First-principles data

formula, space group, case, experiment, method, remark, result
rhombohedral Fr3Cu3As2, "R-3m, no. 166", -, -, HSE, -, calculated widest gap in the density of states around EF 1.792 eV; calculated highest occupied to lowest unoccupied eigenvalue gap 1.792 eV
chalcopyrite CuAlS2, -, "P_Al, site fraction 1/8", undoped CuAlS2 (I-42d): band gap = 3.5 eV (optical absorption and thermoreflectance), DD-RSH-CAM, -, calculated widest gap in the density of states around EF 2.240 eV; calculated highest occupied to lowest unoccupied eigenvalue gap 2.240 eV
InHBr, C2/m, -, -, HSE, -, calculated widest gap in the density of states around EF 2.541 eV; calculated highest occupied to lowest unoccupied eigenvalue gap 2.541 eV
rhombohedral MgCN2, "R-3m, no. 166", "Sn_Mg, site fraction 1/8", -, DSH, -, calculated widest gap in the density of states around EF 4.123 eV; calculated highest occupied to lowest unoccupied eigenvalue gap 4.123 eV
cubic BeHg3Te4, "P-43m, no. 215", "neutral V_Be, supercell of 32 atoms", -, GGA-PBEsol, -, calculated widest gap in the density of states around EF 0.270 eV; calculated highest occupied to lowest unoccupied eigenvalue gap 0.000 eV
rhombohedral Po2Bi2Se, "R-3m, no. 166", -, -, mTASK, -, calculated widest gap in the density of states around EF 0.633 eV; calculated highest occupied to lowest unoccupied eigenvalue gap 0.633 eV
tetragonal In2GaAlN4, "P-42m, no. 111", -, -, B3PW91, -, calculated widest gap in the density of states around EF 2.229 eV; calculated highest occupied to lowest unoccupied eigenvalue gap 2.229 eV
LiZrPtGa, F-43m, -, -, HSE, -, calculated widest gap in the density of states around EF 1.798 eV; calculated highest occupied to lowest unoccupied eigenvalue gap 1.798 eV
Al6P3As2Sb, Pm, "Si substituting for Al (site 6 of 6), 1 in 12", -, LDA, -, calculated widest gap in the density of states around EF 0.550 eV; calculated highest occupied to lowest unoccupied eigenvalue gap 0.000 eV
Cd7ZnS5Se3, P3m1, -, -, HSE, -, calculated widest gap in the density of states around EF 1.659 eV; calculated highest occupied to lowest unoccupied eigenvalue gap 1.659 eV
monoclinic Sr2ZrTiO6, "C2/m, no. 12", "Ag_Sr, site fraction 1/6", -, HSE, -, calculated widest gap in the density of states around EF 2.259 eV; calculated highest occupied to lowest unoccupied eigenvalue gap 1.596 eV; net spin magnetisation per cell 1 Bohr magnetons; largest local spin magnetic moment μ_spin 0.386 Bohr magnetons
monoclinic Al5P4As, "Cm, no. 8", "neutral As_P (site 1 of 4), supercell of 50 atoms", -, HSE, -, calculated widest gap in the density of states around EF 2.151 eV; calculated highest occupied to lowest unoccupied eigenvalue gap 2.151 eV
monoclinic Pb7S5Se2, "C2/m, no. 12", "Sn_Pb (site 4 of 4), site fraction 1/21", -, HSE, -, calculated widest gap in the density of states around EF 0.800 eV; calculated highest occupied to lowest unoccupied eigenvalue gap 0.800 eV
Cu2ZnSiS4, Pmn21, "Cr substituting for Zn, 1 in 4", "undoped Cu2ZnSiS4 (orthorhombic, wurtzite-derived, Pmn21): band gap = 2.94 eV", GGA-PBEsol, -, calculated widest gap in the density of states around EF 0.817 eV; calculated highest occupied to lowest unoccupied eigenvalue gap 0.063 eV
CsNa2P, Pmmn, "neutral H interstitial, 32-atom cell", -, HSE, -, calculated widest gap in the density of states around EF 0.841 eV; calculated highest occupied to lowest unoccupied eigenvalue gap 0.000 eV
Cs4RbCuSb2, R-3m, "neutral Cu-on-Sb antisite, 32-atom cell", -, r2SCAN+D3(BJ), -, calculated widest gap in the density of states around EF 0.388 eV; calculated highest occupied to lowest unoccupied eigenvalue gap 0.000 eV
CuZn2AlTe4, I-42m, "Pb substituting for Al, 1 in 5", -, HSE, -, calculated widest gap in the density of states around EF 1.058 eV; calculated highest occupied to lowest unoccupied eigenvalue gap 0.393 eV; net spin magnetisation per cell 1 Bohr magnetons; largest local spin magnetic moment μ_spin 0.114 Bohr magnetons
PbCd5S3Se3, Cm, "neutral S vacancy (next to 4 Cd), 36-atom cell", -, GGA-PBEsol, -, calculated widest gap in the density of states around EF 1.264 eV; calculated highest occupied to lowest unoccupied eigenvalue gap 1.264 eV
Cs2MgFeC6N6, Fm-3m, "neutral C vacancy, 32-atom cell", -, DD-PBE0, -, calculated widest gap in the density of states around EF 6.062 eV; calculated highest occupied to lowest unoccupied eigenvalue gap 6.062 eV; net spin magnetisation per cell 2 Bohr magnetons; largest local spin magnetic moment μ_spin 1.283 Bohr magnetons
trigonal Ga4TeSe2S, "P3m1, no. 156", -, -, PBE0, -, calculated widest gap in the density of states around EF 2.185 eV; calculated highest occupied to lowest unoccupied eigenvalue gap 2.185 eV
Al6AsSb5, Cm, "neutral As-on-Sb antisite (site 5 of 5), 48-atom cell", -, LDA, -, calculated widest gap in the density of states around EF 0.723 eV; calculated highest occupied to lowest unoccupied eigenvalue gap 0.723 eV
orthorhombic ScAsS3, "Pnma, no. 62", "Bi_As, site fraction 1/8", -, HSE06+D3(BJ), -, calculated widest gap in the density of states around EF 1.411 eV; calculated highest occupied to lowest unoccupied eigenvalue gap 1.411 eV
orthorhombic Ag2CdGeS4, "Pna21, no. 33", "Sn_Ge, site fraction 1/4", undoped Ag2CdGeS4 (Pna21): band gap = 2.32 eV (UV/vis/NIR diffuse reflectance), DD-RSH-CAM, -, calculated widest gap in the density of states around EF 2.270 eV; calculated highest occupied to lowest unoccupied eigenvalue gap 2.270 eV
rhombohedral Cd5Zn2Se3Te4, "R3m, no. 160", "Sb_Se (site 2 of 3), site fraction 1/9", -, HSE, -, calculated widest gap in the density of states around EF 1.107 eV; calculated highest occupied to lowest unoccupied eigenvalue gap 0.000 eV
CsSbF4, C2, "O substituting for F (1-fold site), 1 in 16", -, DD-PBE0, doubtful, calculated widest gap in the density of states around EF 4.680 eV
BeCu2SnS4, I-42m, "Cl substituting for S, 1 in 16", -, HSE, -, calculated widest gap in the density of states around EF 0.271 eV; calculated highest occupied to lowest unoccupied eigenvalue gap 0.000 eV
rhombohedral Zn2STe, "R3m, no. 160", "As_S (site 1 of 2), site fraction 1/8", undoped ZnS0.5Te0.5 (alloy): band gap = 2.36 eV, HSE, -, calculated widest gap in the density of states around EF 1.473 eV; calculated highest occupied to lowest unoccupied eigenvalue gap 0.000 eV
CdHgSeTe, P3m1, "neutral Hg-on-Te antisite (next to 3 Cd and 1 Hg), 32-atom cell", -, r2SCAN0, -, calculated widest gap in the density of states around EF 1.167 eV; calculated highest occupied to lowest unoccupied eigenvalue gap 1.167 eV
LaMnO3, Pnma, -, band gap = 1.1 eV (perovskite), r²SCAN, -, calculated widest gap in the density of states around EF 0.346 eV; calculated highest occupied to lowest unoccupied eigenvalue gap 0.000 eV
orthorhombic In8P5As2Sb, "Amm2, no. 38", -, -, HSE, -, calculated widest gap in the density of states around EF 0.702 eV; calculated highest occupied to lowest unoccupied eigenvalue gap 0.702 eV
monoclinic In3GaS4, "P2/m, no. 10", "As_S (site 1 of 4), site fraction 1/16", -, N12, -, calculated widest gap in the density of states around EF 0.912 eV; calculated highest occupied to lowest unoccupied eigenvalue gap 0.000 eV
orthorhombic MgCd3SeTe3, "Pmm2, no. 25", "neutral V_Cd (site 2 of 3), supercell of 32 atoms", -, HSE, "doubtful: the run may have ended in a false, metastable or unconverged electronic or spin state", calculated widest gap in the density of states around EF 1.774 eV